1T-Sc2CCl2 (P-3m1); rVV10; calculated VBM–CBM gap: 0.84 eV
rhombohedral LiNaClBr (R3m), pressurized to 1 GPa; HSE06@PBE; calculated VBM–CBM gap: 5.71 eV
rhombohedral ScBiO₃ (R3c), cell parameters taken from BiFeO₃; HSEsol; calculated VBM–CBM gap: 4.04 eV
monoclinic SnGeSi₂O₈ (C2); HSE06@PBE; calculated VBM–CBM gap: 5.28 eV
InGa4AlN6 (Cm), -2% biaxial strain in the (010) plane; HSE06@PBE; calculated VBM–CBM gap: 3.00 eV
hexagonal WSi₂ (P6₂22); DFT (LDA); calculated VBM–CBM gap: 0.00 eV; vs experiment: WSi2 (hexagonal, P6222): band gap = 0.4 eV (film, resistivity vs temperature)
zinc-blende GaAs (F4̄3m), cell parameters taken from AlAs; GLLB-SC; calculated VBM–CBM gap: 0.65 eV; vs experiment: unstrained GaAs (zincblende, F-43m): band gap = 1.43 eV
O3-NaCrO2 (R-3m), -2% uniaxial strain along [1-100]; DFT-PBEsol (remark: not the ground state); calculated VBM–CBM gap: 1.10 eV
WTe₂, 2D slab; hybrid DFT (HSE06); calculated VBM–CBM gap: 1.53 eV
CuSbSe2 (R-3m); PBEsol+SOC; calculated VBM–CBM gap: 0.00 eV; vs experiment: CuSbSe2 (Pnma): band gap = 1.09 eV
rhombohedral MoVTaC₂ (R3m), +3% strain applied along the [11̄00] axis; DFT (r2SCAN); calculated VBM–CBM gap: 0.00 eV
tetragonal Sn₂SeTe (P4/mmm), ε_biax = +1.5% in the (100) plane; DFT (LDA); calculated VBM–CBM gap: 0.00 eV
BaZnF4 (R-3m); HSE06@PBE; calculated VBM–CBM gap: 5.90 eV
orthorhombic TiZr₂HfO₈ (C222), +3% equibiaxial strain in (001), other strain components zero; DFT (r2SCAN); calculated VBM–CBM gap: 3.29 eV
niccolite (NiAs), ε_biax = -3% in the (0001) plane; DFT-PBE; calculated VBM–CBM gap: 0.00 eV; vs experiment: unstrained NiAs (niccolite, P63/mmc): band gap = 0 eV (metallic, no gap)
trigonal ScYLa₂O₆ (P3m1); WC; calculated VBM–CBM gap: 3.23 eV
hexagonal Li₄CTe₆O (P6̄2m); DFT-PBEsol; calculated VBM–CBM gap: 0.00 eV
rhombohedral MgSiAs₂ (R3̄m); WC; calculated VBM–CBM gap: 0.00 eV; vs experiment: MgSiAs2 (I-42d): band gap = 1.83 eV
trigonal Zn₂CdMgO₄ (P3m1), P3m1 atomic arrangement with 40% mixed pairs; HSE06@PBE; calculated VBM–CBM gap: 1.85 eV
monoclinic SnGe₇Se₈ (Cm); DFT (LDA); calculated VBM–CBM gap: 0.58 eV
PbFI, sheet; hybrid DFT (HSE06); calculated VBM–CBM gap: 3.23 eV
tetragonal Ga₂YLaO₆ (P4/mmm), pressurized to 2 GPa; DFT-PBE; calculated VBM–CBM gap: 3.04 eV
orthorhombic HgMg₃S₂Se₂ (Pmm2); HSE06@PBE; calculated VBM–CBM gap: 2.16 eV
rhombohedral Al₂InSc₂N₅ (R3̄m); DFT-PBEsol; calculated VBM–CBM gap: 1.35 eV
cubic AlN (F4̄3m), cell parameters taken from GaN; hybrid DFT (HSE06); calculated VBM–CBM gap: 4.48 eV; vs experiment: unstrained AlN (zincblende, F-43m): band gap = 5.4 eV (298 K)
perite (BiPbO₂Cl), +2.25% [010]/[001] shear strain; DFT (r2SCAN); calculated VBM–CBM gap: 2.53 eV; vs experiment: BiPbO2Cl (Cmcm): optical gap = 2.45 eV (at an unstated temperature, by diffuse reflectance, on a powder)
orthorhombic FeTeSe (Pmn2₁), -0.75% strain applied along the [010] axis; DFT-PBEsol; calculated VBM–CBM gap: 0.19 eV
tetragonal CuO (P4₂/mmc), +1.5% equibiaxial strain in (001), other strain components zero; DFT (LDA); calculated VBM–CBM gap: 0.00 eV
rock-salt AgCl (Fm3̄m), +3% [001]/[110] shear strain; HSE06@PBE; calculated VBM–CBM gap: 2.34 eV; vs experiment: unstrained AgCl (Fm-3m): band gap = 3.2 eV (298 K)
monoclinic Pb₄SSe₂Te (C2/m), +1% strain applied along the [010] axis; hybrid DFT (HSE06); calculated VBM–CBM gap: 0.76 eV
pyrite-type CdSe2 (Pa-3); PBE0@PBE; calculated VBM–CBM gap: 2.21 eV
Suzuki phase MgLi₆F₈, ε_biax = +2% in the (110) plane; HSE06@PBE; calculated VBM–CBM gap: 10.46 eV